Calculated properties

We ran PBEsol on Nb4Pd4Si3Ge (Pm) (-2.4% uniaxial strain along [010]) and found that its V/N is 15 Å³/atom. We ran SCAN on BaHfSe3 (Amm2) and found that its V/N is 28 Å³/atom. When monoclinic Pd1 Pt1 S1 Se3 (Cm) is calculated with rev-vdW-DF2 (remark: doubtful: it relaxed to a cell whose proportions differ from the given one's by over 8%), the V/N is 22 Å³/atom. When tetragonal Hf4 Ru5 Zn1 (P4/mmm) (at 15 GPa) is calculated with r2SCAN, the V/N is 15 Å³/atom. When tetragonal Ag4 Bi3 Cd4 Sb1 (I4mm) is calculated with rMS-RPBEl, the V/N is 24 Å³/atom. When Ga5Al3Se5S3 (P3m1) (at 3 GPa) is calculated with PET-OMat-S+D3(BJ) (machine-learned potential), the V/N is 22 Å³/atom. We ran HSE06 on monoclinic B3 C1 Fe1 Mn3 (Pm) (+1.6% biaxial strain in the (001) plane) (remark: doubtful: it relaxed to a cell whose proportions differ from the given one's by over 8%) and found that its V/N is 9 Å³/atom. When USb (Pm-3m) is calculated with rVV10, the V/N is 27 Å³/atom. Experimentally, USb (Fm-3m) has a volume of 29.66 Å³/atom (diffraction). We ran PBEsol on BaMg2Si2O7 (C2/c) (+2% uniaxial strain along [100]) and found that its V/N is 13 Å³/atom. As measured, unstrained BaMg2Si2O7 (C2/c) has a volume of 13.19 Å³/atom (diffraction). We ran BEEF-vdW on cubic Cu1 In1 Pd2 (Fm-3m) and found that its V/N is 16 Å³/atom. We ran HSE06 on hexagonal Ag3 Al2 Sr1 (P6/mmm) (-1.5% uniaxial strain along [0001]) and found that its V/N is 21 Å³/atom. We ran MACE-MPA-0 (machine-learned potential) on CoNiAl (I4mm) and found that its V/N is 12 Å³/atom. We ran CHGNet 0.3.0 (machine-learned potential) on tetragonal As4 Cd1 Ge2 Zn1 (I-4) (+1.6% uniaxial strain along [001]) and found that its V/N is 25 Å³/atom. We ran PBEsol on cubic Cr1 Mn2 Pd1 (Fm-3m) (remark: doubtful) and found that its V/N is 13 Å³/atom. We ran PET-OMat-S (machine-learned potential) on orthorhombic Bi2 Ni8 P1 (Immm) and found that its V/N is 14 Å³/atom. We ran PBEsol on rhombohedral Cu7 S5 Se1 Te1 (R3m) (at 9 GPa) and found that its V/N is 17 Å³/atom. We ran r2SCAN on orthorhombic Co1 Mn1 Ni3 Pt4 (Imm2) (+2% biaxial strain in the (001) plane) and found that its V/N is 14 Å³/atom. When orthorhombic Nb3 O8 V1 (Pmmm) (-2.4% uniaxial strain along [100]) is calculated with PBEsol (remark: doubtful), the V/N is 11 Å³/atom. We ran MACE-MPA-0 (machine-learned potential) on tetragonal Ag4 Al1 Mg5 (P4/mmm) and found that its V/N is 19 Å³/atom. We ran MACE-MPA-0 (machine-learned potential) on cubic Ga4 Mn1 O8 Zn1 (F-43m) (+2% biaxial strain in the (111) plane) and found that its V/N is 11 Å³/atom. When W3MoS6Se2 (P3m1) is calculated with GFN1-xTB (tight binding), the V/N is 18 Å³/atom. We ran PBEsol on trigonal lithium hexafluorostannate (P321) (+1% biaxial strain in the (10-10) plane) and found that its V/N is 12 Å³/atom. When tetragonal ordered Ge0.125Si0.875 (P-4m2) is calculated with GFN1-xTB (tight binding), the V/N is 22 Å³/atom. When cubic strontium ferrate(IV) is calculated with BEEF-vdW, the V/N is 12 Å³/atom.